DFT results

In experiments on Rh0.5Pd0.5 (fcc solid solution, Fm-3m), the bulk modulus is 223 GPa (300 K, synchrotron XRD in diamond anvil cell). At the r²SCAN level, RhPd (R-3m) shows a shear modulus G of 86.1 GPa, an elastic modulus (E) of 229 GPa, a Poisson ratio (ν) of 0.33, a density of 12.1 g/cm^3, a bulk modulus B of 226 GPa and a universal anisotropy index A^U of 0.62.
According to r²SCAN, monoclinic Sc2Pd3Cu2 (C2/m) has a shear modulus G of 44.9 GPa, an elastic modulus (E) of 121 GPa, a Poisson ratio (ν) of 0.35, a density of 8.25 g/cm^3, a bulk modulus B of 131 GPa and a universal anisotropy index A^U of 1.7.
According to r²SCAN, tetragonal Zr5MnZn4 (P4/mmm) has a shear modulus G of 42.1 GPa, an elastic modulus (E) of 111 GPa, a Poisson ratio (ν) of 0.32, a density of 6.95 g/cm^3, a bulk modulus B of 103 GPa and a universal anisotropy index A^U of 2.2.
At the r2SCAN+U+rVV10 level, triclinic VSe2F5 (P-1) shows a shear modulus G of 21.2 GPa, an elastic modulus (E) of 53.1 GPa, a Poisson ratio (ν) of 0.25, a density of 4.00 g/cm^3, a bulk modulus B of 23.8 GPa and a universal anisotropy index A^U of 7.9.
At the r²SCAN level, monoclinic BaPtIn (C2/m) shows a shear modulus G of 17.0 GPa, an elastic modulus (E) of 44.2 GPa, a Poisson ratio (ν) of 0.30, a density of 8.46 g/cm^3, a bulk modulus B of 34.5 GPa and a universal anisotropy index A^U of 2.0.
At the r²SCAN level, hexagonal Zr3RhPdAuZn3 (P-6) shows a shear modulus G of 50.3 GPa, an elastic modulus (E) of 135 GPa, a Poisson ratio (ν) of 0.34, a density of 9.30 g/cm^3, a bulk modulus B of 140 GPa and a universal anisotropy index A^U of 0.34.
Experimentally, InF2 (phase not stated) has a density of 6.1 g/cm³. At the r²SCAN level, monoclinic InF2 (C2/m) shows a shear modulus G of 17.5 GPa, an elastic modulus (E) of 46.8 GPa, a Poisson ratio (ν) of 0.34, a density of 5.71 g/cm^3, a bulk modulus B of 39.3 GPa and a universal anisotropy index A^U of 2.9.
According to r²SCAN, monoclinic Ca3Cu3(PO4)4 (P21/c) has a shear modulus G of 43.6 GPa, an elastic modulus (E) of 110 GPa, a Poisson ratio (ν) of 0.26, a density of 3.61 g/cm^3, a bulk modulus B of 73.4 GPa and a universal anisotropy index A^U of 0.34.
At the r²SCAN level, Ca3Al4Si6 (P-3m1) shows a shear modulus G of 43.7 GPa, an elastic modulus (E) of 107 GPa, a Poisson ratio (ν) of 0.23, a density of 2.41 g/cm^3, a bulk modulus B of 63.2 GPa and a universal anisotropy index A^U of 0.42.
At the r2SCAN+rVV10 level, monoclinic Ba5SiO4Br6 (barium bromosilicate) (C2/c) shows a shear modulus G of 18.1 GPa, an elastic modulus (E) of 46.7 GPa, a Poisson ratio (ν) of 0.29, a density of 4.88 g/cm^3, a bulk modulus B of 35.7 GPa and a universal anisotropy index A^U of 0.34.
At the r²SCAN level, tetragonal Zr3AuZn2 (P4/mmm) shows a shear modulus G of 32.9 GPa, an elastic modulus (E) of 90.5 GPa, a Poisson ratio (ν) of 0.38, a density of 8.82 g/cm^3, a bulk modulus B of 122 GPa and a universal anisotropy index A^U of 2.8.
At the r2SCAN+rVV10 level, rhombohedral La8P3SeS4 (R-3m) shows a shear modulus G of 45.9 GPa, an elastic modulus (E) of 116 GPa, a Poisson ratio (ν) of 0.26, a density of 5.53 g/cm^3, a bulk modulus B of 81.6 GPa and a universal anisotropy index A^U of 1.5.